DFT results

Calculations on orthorhombic SbAsO3 (Pbca, No. 61) with r2SCAN+rVV10 yield a cell volume per atom of 16 A^3/atom. Experiment gives SbAsO3 (P21/c) a volume of 16.33 Å³/atom (diffraction).
Calculations on trirutile-type Ta2MgO6 with DFT (r2SCAN) yield a cell volume per atom of 11 A^3/atom. As measured, it has a volume of 11.38 Å³/atom (diffraction).
Calculations on Hf2Zn (I4/mmm) with DFT (r2SCAN) yield a cell volume per atom of 20 A^3/atom.
With DFT (PBEsol), we obtain for NbCr2Al (P42/mmc) a cell volume per atom of 14 A^3/atom.
Calculations on LaPtGe (P-6m2) with DFT (r2SCAN) yield a cell volume per atom of 23 A^3/atom.
Calculations on Cs2TeSe4 (Cmcm) with r2SCAN+rVV10 yield a cell volume per atom of 35 A^3/atom.
With r2SCAN+rVV10, we obtain for trigonal Bi2Mn2Ca (P-3m1, No. 164) a cell volume per atom of 28 A^3/atom.
Calculations on RuSi4 (R-3m) with DFT (r2SCAN) yield a cell volume per atom of 16 A^3/atom.